DFT results

When orthorhombic tricopper germanide ((001) biaxial strain, ε = +2%) is calculated with LDA, the calculated bandgap is 0.00 eV.

We ran HSE06 on Sn7Si2C3 [P3m1] and found that its calculated bandgap is 0.00 eV.

We ran HISS+SOC on Cd2SSe [R3m] and found that its calculated bandgap is 0.92 eV.

We ran HSE06 on Au7Li [I4/mmm] (on the lattice of Au7Cu) and found that its calculated bandgap is 0.00 eV.

We ran HSE06 on ZnGeIn2O5 [P3m1] and found that its calculated bandgap is 1.43 eV.

We ran BEEF-vdW on RuNiAg2Al6 [Amm2] and found that its calculated bandgap is 0.00 eV.

We ran HSE06 on MnTe2 (manganese ditelluride) [C2/m] and found that its calculated bandgap is 0.00 eV.

We ran HSE06 on Mn2FeMoO6 [R3] (remark: doubtful: the run may have ended in a false, metastable or unconverged electronic or spin state) and found that its calculated bandgap is 0.72 eV.

When LaCuF6 [R-3m] (keeping the AcCuF6 lattice) is calculated with r2SCANh, the calculated bandgap is 2.79 eV.

We ran GGA-PBEsol on SrTa2O6 (strontium metatantalate) [P4/mmm] ((001) biaxial strain, ε = +1%) and found that its calculated bandgap is 2.06 eV. When unstrained SrTa2O6 (Pnma) is measured, the band gap is 4.4 eV (powder, diffuse-reflection absorption spectroscopy).

When NaSrRhF6 [P312] (+0.8% biaxial strain in the (0001) plane) is calculated with AM05, the calculated bandgap is 2.02 eV.

We ran r2SCAN+D3(BJ) on C24H15F6O8SbS8 [P-1] and found that its calculated bandgap is 0.18 eV.

When Cr3Al4In4 [Cm] is calculated with optB88-vdW (remark: not the ground state), the calculated bandgap is 0.00 eV.

When CaPd2SiP [I4mm] is calculated with HSE06, the calculated bandgap is 0.00 eV.

We ran GGA-PBEsol on HfV2N3 [P21/m] and found that its calculated bandgap is 0.00 eV.

When Zn3STe2 [C222] ((001) biaxial strain, ε = -1.5%) is calculated with HSE06, the calculated bandgap is 1.20 eV.

When Na2BrI [R-3m] is calculated with HSE06, the calculated bandgap is 4.35 eV.

We ran optB88-vdW on SrMoO4 [I41/amd] and found that its calculated bandgap is 3.72 eV.

We ran LDA on hcp krypton [P63/mmc] (at 1.5 GPa) and found that its calculated bandgap is 6.79 eV. Experiment gives Kr (Fm-3m) at ambient pressure a band gap of 11.6 eV (exciton series limit in absorption and reflection).

When TeBr3 [Cm] is calculated with HSE06+D3, the calculated bandgap is 2.93 eV.

When MoCl6 [P-31m] is calculated with evGW@r2SCAN, the calculated bandgap is 2.83 eV.

We ran evGW@r2SCAN on cubic K2TeBr6 [Fm-3m] (-1% uniaxial strain along [001]) and found that its calculated bandgap is 3.74 eV. As measured, unstrained K2TeBr6 (P21/c) has an optical gap of 2.17 eV (optical).

When Fe5Co3B8 [Cm] is calculated with OFR2, the calculated bandgap is 0.00 eV.

We ran evGW0@r2SCAN on C2F6Te [P21/m] and found that its calculated bandgap is 5.54 eV.